{"compound": "Mg4VO5", "space_group": "R-3m", "system": "temperature: 300", "method": "r2SCAN+U", "share of the heat-carrying phonons' scattering that is by four-phonon collisions in r2SCAN+U at 300 K [%]": 10.77, "free path beyond which half of the heat is carried at 300 K by the Boltzmann equation in r2SCAN+U [nm]": 22.9}
{"compound": "BaCd", "space_group": "Pm-3m", "method": "isotropic Eliashberg theory in r2SCAN", "superconducting temperature by isotropic Eliashberg theory in r2SCAN [K]": 0.3}
{"compound": "Ca2MnSnO6", "space_group": "P21/c", "method": "r2SCAN+U", "largest atomic moment [μB]": 2.64, "magnetisation [T]": 0.31, "lead of parallel spins over the best other order [meV per magnetic atom]": 3}
{"compound": "BiInTe", "space_group": "P-3m1", "method": "r2SCAN+rVV10", "shear modulus [GPa]": 13, "Young's modulus [GPa]": 33}
{"compound": "LuZnAsO", "space_group": "P4/nmm", "system": "(101) surface", "method": "r2SCAN meta-GGA", "surface energy [J/m2]": 0.95}
{"compound": "AgSn3Se4", "space_group": "Cmmm", "method": "Eliashberg theory (on r2SCAN's linear response, with PBEsol's spin-orbit correction)", "coherence length without defects in r2SCAN, with any correction for spin-orbit coupling [nm]": 53, "product of λ and the phonons' mean square energy [meV²]": 96.8, "logarithmic mean energy of the phonons that couple in r2SCAN, with any correction for spin-orbit coupling [meV]": 8.0}
{"compound": "Nd2RhAg", "space_group": "P21/m", "method": "r2SCAN meta-GGA", "bulk modulus [GPa]": 72}
{"compound": "α-ZnP2", "observed": "thermal conductivity 14 W/(m K) (single crystal, 300 K)", "method": "r2SCAN meta-GGA", "lattice thermal conductivity along a at 300 K by the Boltzmann equation in r2SCAN [W/(m K)]": 20.49, "lattice thermal conductivity along b at 300 K by the Boltzmann equation in r2SCAN [W/(m K)]": 20.49, "lattice thermal conductivity along c at 300 K by the Boltzmann equation in r2SCAN [W/(m K)]": 17.91, "free path beyond which half of the heat is carried at 300 K by the Boltzmann equation in r2SCAN [nm]": 407.9, "mean lattice thermal conductivity with one isotope of each element at 300 K by the Boltzmann equation in r2SCAN [W/(m K)]": 20.24, "share of the heat-carrying phonons' scattering that is by four-phonon collisions at 300 K by the Boltzmann equation in r2SCAN [%]": 6.0}